Simulation summary

TASK run on LuSi2NbO8 (I-4m2) finished: computed smallest direct gap = 3.586 eV
r²SCAN+SOC run on Zn5S2SeTe2 (R3m), +0.5% uniaxial strain along [1-100] finished: computed smallest direct gap = 0.537 eV
r2SCAN run on Mg3NSb (Pm-3m), P = 2 GPa finished: computed smallest direct gap = 1.305 eV; vs experiment: Mg3NSb (Pm-3m): smallest direct gap = 1.3 eV (film, 295 K, optical absorption onset)
B1WC run on YNaO2 (R-3m), fixed YCuO2 cell finished: computed smallest direct gap = 3.295 eV
r²SCAN0 run on ordered Ca4NPTe0.5Se0.5 (Amm2) finished: computed smallest direct gap = 2.807 eV
PBEsol run on zinc blende AlSb, (110) biaxial strain, ε = +0.75% finished: computed smallest direct gap = 1.305 eV; vs experiment: unstrained AlSb (zincblende, F-43m): smallest direct gap = 2.22 eV (298 K, electroreflectance)
GLLB-SC run on CdSbP (C2) finished: computed smallest direct gap = 0.914 eV
M08-HX run on CdGa4P4Se (R3m) finished: computed smallest direct gap = 4.704 eV
rev-vdW-DF2 run on ordered In0.25Al0.75As (P3m1) finished: computed smallest direct gap = 0.789 eV
HSE06 run on AlBNP (P3m1), P = 10 GPa finished: computed smallest direct gap = 2.477 eV
DSH run on KYS2 (P-3m1) finished: computed smallest direct gap = 4.849 eV
PBEsol run on Bi2O2Se (I4/mmm), +0.5% uniaxial deformation along [100] finished: computed smallest direct gap = 1.387 eV